Calculated properties

TaTiCo4Al2 in P4/mmm, 1 + 1 superlattice by DFT (r2SCAN) → electronic density of states near the Fermi level (within about 0.4 eV) 0.458 states/eV per atom, spin polarization P close to the Fermi level 30.62 %
ZrSSe, sheet, two layers, turned 180°, Se over Zr by PBE+D3(BJ) → electron affinity 5.23 eV
CoBr2, 2D sheet, bilayer, parallel stacking, Br above subsurface Br by rev-vdW-DF2 → magnetic moment 1.00 μB/atom
hexagonal SrTl2 in P63/mmc, no. 194 by DFT-PBEsol → mean atomic volume 30.5 A^3/atom [experiment: volume = 30.53 Å³/atom (diffraction)]
orthorhombic NaAgCl2 in Pmmm, no. 47, superlattice with a 3 + 3 repeat by DFT-PBEsol → ε(0) 9.1
Au3CuSn4 in P2/m by DFT (r2SCAN) → unit-cell edge length a 5.456 Å, unit-cell parameter b 4.323 Å, cell length c 7.440 Å, density 10.69 g/cm³, average distance from each atom to its closest neighbor 2.743 Å, β (conventional cell) 90.35 degrees
tetragonal MnFeCo in I4mm, no. 107 by DFT-PBEsol → formation energy from the elements 0.08 eV atom⁻¹
trigonal ZnMnSeS in P3m1, no. 156, superlattice with a 2 + 2 repeat by PBE+D2 → magnetic moment 1.25 μB/atom
trigonal WMoCo3Ni3 in P3m1, no. 156, superlattice with a 2 + 2 repeat by revPBE (remark: doubtful: it includes the strain energy of another functional's geometry) → formation energy from the elements -0.05 eV atom⁻¹
A15 Nb3Sb by DFT-PBE → unit-cell edge length a 5.293 Å, density 8.972 g/cm³, average distance from each atom to its closest neighbor 2.724 Å, mean bond length at the Nb site for 14-fold coordination 3.075 Å [experiment: a = 5.262 Å (A15), density = 9.126 g/cm³ (β-W)]
TiNbTa2Si8 in C222, 2 + 2 superlattice by DFT-PBE → density 6.899 g/cm³, average distance from each atom to its closest neighbor 2.551 Å, unit-cell edge length a 4.807 Å, unit-cell parameter b 8.396 Å, cell length c 17.35 Å, mean bond length at the Ti site for 14-fold coordination 2.860 Å
Sb2SSeTe, 2D sheet, bilayer, parallel stacking, Te over S by HSE03 (remark: doubtful: the step to a band edge, which was taken from another method's bands, may not hold here) → electron affinity 5.64 eV
trigonal ZrSnS2SeTe in P3m1, no. 156, superlattice with a 2 + 2 repeat by PBE+D3(BJ) → formation energy from the elements -0.85 eV atom⁻¹
rhombohedral HfTaCN in R3m, no. 160 by PET-OMat-S (machine-learned potential) → mean atomic volume 11.5 A^3/atom
tetragonal NaLiBi2Te4 in I-4m2, no. 119, superlattice with a 1 + 1 repeat by DFT-PBEsol → mean atomic volume 30.2 A^3/atom
PbSe, sheet, two layers, parallel, Pb over a hollow by rev-vdW-DF2 (remark: doubtful) → electron affinity 6.02 eV
hexagonal V4C2AsP in P-6m2, no. 187, superlattice with a 1 + 1 repeat by WC → electronic density of states near the Fermi level (within about 0.4 eV) 0.527 states/eV per atom
ZrAsBr, 2D sheet, bilayer, 180° twist, As on top of As by HSE06@PBE (remark: doubtful) → electron affinity 3.23 eV
fcc Li by DFT (r2SCAN) → electronic density of states near the Fermi level (within about 0.4 eV) 0.441 states/eV per atom
InAl3As2P2 in Amm2, 1 + 1 superlattice by DFT-PBEsol → m_e* 0.31 mₑ
orthorhombic Cu3TeSe in Pmm2, no. 25, superlattice with a 3 + 3 repeat by PET-OMat-S (machine-learned potential) → Hill-averaged shear modulus G_H 21.12 GPa, aggregate Young's modulus Y (VRH) 57.46 GPa, isotropic Poisson ratio (VRH) 0.360, polycrystalline longitudinal sound velocity 3.666 km/s, isotropic aggregate V_S 1.713 km/s, elastic Debye temperature θ_D 217.8 K
tetragonal BaFCl in P4/nmm, no. 129 by DFT-PBEsol → mean atomic volume 22.5 A^3/atom [experiment: volume = 23.25 Å³/atom (diffraction)]
trigonal InBN2 in P3m1, no. 156 by PET-OMAD-S (machine-learned potential) (remark: doubtful: the cell is unstable against strain in DFT) → c11 104.5 GPa, c12 244.0 GPa, c13 110.1 GPa, c33 546.0 GPa, c44 62.23 GPa
orthorhombic AlGaN2 in Pmm2, no. 25, superlattice with a 3 + 3 repeat by DFT-PBE → mean atomic volume 11.2 A^3/atom
HfZrS2TeSe in P3m1, 2 + 2 superlattice by PBE+D3(BJ) → formation energy from the elements -1.39 eV atom⁻¹
In2Al2As2BiSb in Pmm2, 2 + 2 superlattice by DFT-PBEsol → density 5.466 g/cm³, average distance from each atom to its closest neighbor 2.594 Å, unit-cell edge length a 4.375 Å, unit-cell parameter b 17.25 Å, cell length c 6.152 Å, mean bond length at the Sb site for 4-fold coordination 2.715 Å
NbS2, 2D sheet by DFT (LDA) → electronic density of states near the Fermi level (within about 0.2 eV) 0.846 states/eV per atom
FeCoPdNi in Pmmm by MACE-MPA-0 (machine-learned potential) → formation energy from the elements -0.01 eV atom⁻¹
monoclinic In4Sb3As in Cm, no. 8 by MACE-MPA-0+D3(BJ) (machine-learned potential) → mean atomic volume 33.2 A^3/atom
TiSe2, 2D sheet, bilayer, parallel stacking, Se above subsurface Se by SCAN → E_vac − E_F 5.46 eV
α-cristobalite AlPO4 by DFT (r2SCAN) → hole eff. mass (directional harmonic avg.) 2.323 mₑ
InGaAl2P4 in Pm, 1 + 1 superlattice by GFN1-xTB (tight binding) → mean atomic volume 22.7 A^3/atom